{"formula": "GaFeSi", "sg": "F-43m", "case": "on the lattice of FeGaGe", "xc": "PET-OMat-S (machine-learned potential)", "remark": "without LO-TO splitting", "highest phonon wavenumber at q = 0 (without LO–TO splitting) [cm⁻¹]": 240}
{"formula": "K2SeCl4", "sg": "I4/mmm", "xc": "WC", "remark": "without LO-TO splitting", "highest phonon wavenumber at q = 0 (without LO–TO splitting) [cm⁻¹]": 264}
{"formula": "TlAcSe2", "sg": "R-3m", "xc": "DFT (PBEsol)", "remark": "without LO-TO splitting", "highest phonon wavenumber at q = 0 (without LO–TO splitting) [cm⁻¹]": 138}
{"formula": "Nb6PtSn", "sg": "Pm-3", "xc": "hybrid DFT (HSE06)", "calculated band gap [eV]": 0.00}
{"formula": "Zn4Hg2S5Se", "sg": "R3m", "xc": "vdW-DF-cx", "V/N [Å³/atom]": 22.4}
{"formula": "Zn2BePbS4", "sg": "P3m1", "xc": "DFT (PBEsol)", "ΔH_f [eV/atom]": -0.67}
{"formula": "AlTiH6", "sg": "R-3", "case": "on the lattice of CrAlH6", "xc": "hybrid DFT (HSE06)", "remark": "doubtful: the run may have ended in a false, metastable or unconverged electronic or spin state", "lowest optical-branch frequency at the BZ center (negative for an imaginary mode) [cm⁻¹]": -1289}
{"formula": "K2RbCsI4", "sg": "P2/m", "xc": "DFT (r2SCAN)", "lowest optical-branch frequency at the BZ center (negative for an imaginary mode) [cm⁻¹]": 25.44, "average high-frequency dielectric constant": 2.689, "orientationally averaged refractive index in the long-wavelength limit": 1.640}
{"formula": "ZnPt5", "sg": "P4/mmm", "xc": "DFT (r2SCAN)", "V/N [Å³/atom]": 14.9}
{"formula": "LaMo2Si2N", "sg": "I4/mmm", "xc": "SevenNet-l3i5 (machine-learned potential)", "remark": "doubtful: the cell is unstable against strain in DFT", "Voigt–Reuss–Hill shear modulus [GPa]": 39.19, "VRH Young's modulus [GPa]": 109.6, "C11 [GPa]": 195.4, "C12 [GPa]": 182.0, "C13 [GPa]": 129.8, "C33 [GPa]": 354.2}
{"formula": "FeSi", "sg": "Pm-3m", "case": "+2% biaxial strain in the (111) plane", "xc": "LAK", "calculated band gap [eV]": 0.00, "measured": "unstrained FeSi (B20 cubic chiral, P213): band gap = 0.06 eV (single crystal, electrical resistivity)"}
{"formula": "La4Se3S3", "sg": "Pmc21", "xc": "LAK", "calculated band gap [eV]": 1.42}